DFT results

At the WC level, Fe2 Ni1 Pt1 (P2/m) (remark: doubtful: it includes the strain energy of another functional's geometry) shows a formation enthalpy of -0.05 eV/atom.
At the HSE06 level, La1 Mg1 O4 Sc1 (I4mm) (at 8 GPa) shows a calculated energy gap of 4.21 eV.
According to PBE, Sc5Al2N7 (R-3m) has a mean atomic volume of 10.7 Å³/atom.
According to PBE, Ge1 Mg1 N4 Sn2 (C2) (+3% shear strain between [001] and [010]) has an electron effective mass m* of 0.46 m_0.
At the PBE level, Hf1 Mo2 N6 W3 (C2/m) (at 2 GPa) shows a distance from Mo to its farthest first-shell neighbor of 2.271 angstrom and a ΔV/V of -0.584 %.
According to PBE, Ba2 Nb1 O6 Zr1 (Fm-3m) has a transverse acoustic velocity v_T in polycrystalline form of 3.690 km/s and a Debye temperature from elastic constants of 501.0 K.
At the rev-vdW-DF2 level, ordered CuGe0.5Sn0.5O2 (P4mm) shows a calculated energy gap of 0.00 eV.
According to PBE, LaYAl2O6 (R32) (-0.8% uniaxial strain along [0001]) has a mean atomic volume of 10.7 Å³/atom.
According to revPBE, beta-GaSe (P63/mmc) has a calculated energy gap of 0.93 eV. Experimentally, it has a band gap of 1.98 eV (295 K, optical absorption).
At the PBEsol level, As1 Br1 Hg1 Zn1 (R3m) shows a calculated energy gap of 0.00 eV.
At the LDA level, Ni1 Sc1 (Pm-3m) (-3% biaxial strain in the (001) plane) (remark: doubtful: the k-mesh, or the interpolation on it, may be too coarse) shows a N(E) within ~0.2 eV of E_F of 0.628 states/eV per atom.
According to MACE-MPA-0 (machine-learned potential), NbMo (R-3m) has a formation enthalpy of -0.08 eV/atom.
At the HSEsol level, Li2AuCl3 (P-3m1) (on the lattice of In2AuCl3) shows a calculated energy gap of 2.48 eV.
At the rev-vdW-DF2 level, HfMoSTe3 (P3m1) shows a mean atomic volume of 25.5 Å³/atom.
At the PBEsol+D3(BJ) level, zinc-blende ZnSe shows an isotropic shear modulus μ (Hill approximation) of 28.93 GPa, a VRH Young's modulus of 76.39 GPa, an elastic tensor component C11 of 94.17 GPa, an elastic tensor component C12 of 59.07 GPa and an elastic tensor component C44 of 40.44 GPa. In the lab, ZnSe (F-43m) shows a shear modulus of 29.1 GPa, a Young's modulus of 67 GPa (polycrystal, standard CVD), a C11 of 80.7 GPa (zincblende, 298 K), a C12 of 49 GPa (sphalerite, single crystal) and a C44 of 39.2 GPa (zinc blende).
At the PET-OMAD-S (machine-learned potential) level, Pb2NbZrO6 (Fm-3m) (+1% uniaxial strain along [110]) shows a mean atomic volume of 13.7 Å³/atom.
At the PBE level, Ni1 P1 (P63/mmc) shows a N(E) within ~0.2 eV of E_F of 0.460 states/eV per atom and a mean carrier speed at the Fermi energy of 5.551 10⁵ m/s.
At the PET-OMat-S (machine-learned potential) level, YInAlGaO6 (R3) (+0.5% biaxial strain in the (0001) plane) shows a mean atomic volume of 11.2 Å³/atom.
At the Stillinger-Weber (force field) level, ordered Cd0.75Zn0.25Se (Cm) (remark: without LO-TO splitting) shows an ω_max(Γ) of 305 1/cm.
At the PBEsol level, CdZn2O3 (Cm) (+1.2% biaxial strain in the (001) plane) shows an E_strained − E_unstrained of 1.995 meV/atom and a mean in-plane stress (negative in compression) of 2.147 GPa.
According to r²SCAN, NbTi2Si2Ge (P2/m) (+1.5% biaxial strain in the (001) plane) has a mean atomic volume of 15.8 Å³/atom.
At the PBEsol level, K2PdBr4 (P4/mmm) shows an electron effective mass m* of 0.74 m_0.
According to r²SCAN, Nb (Im-3m) has a N(E) within ~0.2 eV of E_F of 1.450 states/eV per atom and a mean carrier speed at the Fermi energy of 5.863 10⁵ m/s.
According to PBEsol, Ag1 N1 O3 (R3m) has a mean atomic volume of 12.0 Å³/atom. Experimentally, Ag1 N1 O3 (Pbca) has a volume of 12.97 Å³/atom (diffraction).
According to PBE, Co1 Fe6 Mn1 (P4/mmm) (P4/mmm order with 0% unlike pairs) has a magnetization M of 2.04 Bohr magnetons per atom.
At the PBEsol level, B1 In1 N2 (P3m1) shows a formation enthalpy of 0.04 eV/atom.
At the PBEsol level, a 2D slab of Hg1 Pb1 Se2 (-1.5% biaxial strain in its plane) shows an EA of 5.02 eV.
At the PBEsol level, rutile NbO2 shows a mean atomic volume of 11.7 Å³/atom. Experimentally, NbO2 (I41/a) has a volume of 11.68 Å³/atom (diffraction).
At the PET-OMat-S (machine-learned potential) level, MnP-type FeAs (Pnma) (+2.4% shear strain between [001] and [100]) shows an E_strained − E_unstrained of 2.831 meV/atom and a shearing stress (τ) of 2.788 GPa.
According to r²SCAN, ordered KTa0.5Nb0.5O3 (Pm) (-0.75% biaxial strain in the (001) plane) has a calculated energy gap of 2.37 eV. When unstrained KTa0.5Nb0.5O3 (alloy) is measured, the band gap is 3.6 eV.
At the PBEsol level, 1T-RhTe2 (P-3m1) shows a N(E) within ~0.2 eV of E_F of 0.532 states/eV per atom and a mean carrier speed at the Fermi energy of 6.479 10⁵ m/s.
According to PBE, Cd1 S4 Sc2 (I-4) (on the lattice of CdAl2S4) has a m_h* (harmonic average over directions) of 2.044 m_0.